At the PBEsol level, PbMgSb4O12 [P-31m, trigonal] shows a ΔHf of -1.63 eV atom⁻¹.
According to LDA, VSnS2Se2 [P3m1, trigonal] ((0001) in-plane biaxial strain of -1.6%) has a DOS near EF (about ±0.2 eV) of 0.389 states/eV per atom, a spin polarization near the Fermi level of 40.17 %, a largest local spin magnetic moment μ_spin of 0.991 μ_B, an energy relative to the unstrained structure of 4.056 meV/atom and a half-trace of the in-plane stress tensor (compression negative) of -2.167 GPa.
At the PET-MAD-S 1.6+D3(BJ) (machine-learned potential) level, GeSSe [P3m1, trigonal] shows an atomic volume of 21.2 Å³ per atom.
According to BLYP, Nb3TiO8 [C222] has a DOS near EF (about ±0.4 eV) of 0.375 states/eV per atom.
Measurements on MoSSe (P3m1) find a band gap of 1.96 eV (film, 1 layer, 13 K, scanning tunnelling spectroscopy). At the GW (G0W0 from PBE) level, MoSSe [P-6m2, hexagonal] (-2.4% biaxial strain in (0001), no Poisson relaxation) (remark: doubtful) shows a calculated Eg of 1.15 eV.
According to PBEsol, Zn4S3O [Cm] (+2.4% biaxial strain in the (010) plane, other dimensions held) has a reciprocal of the direction-averaged inverse hole effective mass of 0.335 m₀, an energy relative to the unstrained structure of 11.55 meV/atom and a half-trace of the in-plane stress tensor (compression negative) of 4.370 GPa.
According to PET-MAD-S 1.6+D3(BJ) (machine-learned potential), Bi4SSeTe4 [C2/m, monoclinic] has an atomic volume of 32.0 Å³ per atom.
According to RPBE, TaNb2WO8 [Cmm2] (remark: doubtful: it includes the strain energy of another functional's geometry) has a ΔHf of -2.31 eV atom⁻¹.
At the r2SCAN level, PdSiAs [F-43m, cubic] shows a DOS near EF (about ±0.2 eV) of 0.500 states/eV per atom and a mean Fermi speed of 7.207 10⁵ m/s.
At the GW (G0W0 from PBE) level, ScGaO3 [R3c, rhombohedral] shows a calculated Eg of 5.16 eV.
At the PBEsol level, wurtzite cadmium monosulfide shows a min. optical phonon freq. at Γ (imag. as negative) of 43.95 cm-1.
At the PET-MAD-S 1.6 (machine-learned potential) level, RhPd2 [C2/m, monoclinic] (-2.25% uniaxial deformation along [100]) shows an atomic volume of 14.4 Å³ per atom.
At the r2SCAN level, CaSrTi2O6 [Pmm2] (-1.5% biaxial strain in the (001) plane, other dimensions held) shows an electron effective mass of 0.62 m₀.
At the PBEsol level, AlZrCN [P4/mmm, tetragonal] ((001) in-plane biaxial strain of +1.5%) shows a length of lattice vector a of 3.171 angstrom, a c of 4.481 angstrom, a crystal density of 5.316 g/cc, a mean nearest-neighbour distance of 2.240 angstrom, a minimum first-shell coordination distance d_min of Al of 2.240 angstrom and a distance from Al to its farthest first-shell neighbor of 2.242 angstrom.
According to LDA, ScBiFe2O6 [R3, rhombohedral] ((0001) in-plane biaxial strain of -1.5%) has an out-of-plane strain ε⊥ for the (0001) orientation of 1.987 %.
At the SevenNet-l3i5 (machine-learned potential) level, TiMo2NiGe8 [Pm, monoclinic] shows an atomic volume of 16.4 Å³ per atom.
According to PBEsol, ordered Ca0.5Sr0.5O2 [I422, tetragonal] (uniaxially strained by +3% along [001], zero transverse strain) has a min. optical phonon freq. at Γ (imag. as negative) of 144.9 cm-1.
At the LAK level, Sn3S2Se4 [P3m1, trigonal] shows a calculated Eg of 1.21 eV.
At the PW91 level, a 2D slab of platinum(IV) selenide (with the lattice vectors of ZrSe2) shows a conduction band minimum below the vacuum level of 4.45 eV.
Measurements on BN (P63/mmc) find a band gap of 5.9 eV (hexagonal, direct). According to HSE06@PBE, h-boron nitride [P6_3/mmc, hexagonal] has a calculated Eg of 4.81 eV.
At the PBE level, TaMn2Al [Fm-3m, cubic] shows a DOS near EF (about ±0.2 eV) of 0.780 states/eV per atom, a mean Fermi speed of 2.215 10⁵ m/s, a spin polarization near the Fermi level of -96.93 % and a largest local spin magnetic moment μ_spin of 1.146 μ_B.
According to r²SCAN0, Cs2TeSe2 [Cmc2_1, orthorhombic] (+1.6% uniaxial deformation along [010]) has a calculated Eg of 2.38 eV.
In experiments on unstrained KBr (rock salt, Fm-3m), the electron mass is 0.71 m_e (polaron mass). According to PBE+SOC, potassium bromide [Fm-3m, cubic] (with the lattice vectors of KCl) has an electron effective mass of 0.36 m₀.
At the PBEsol level, Mo5CrN6 [C2/m] (-2% biaxial strain in the (001) plane) shows an atomic volume of 9.2 Å³ per atom.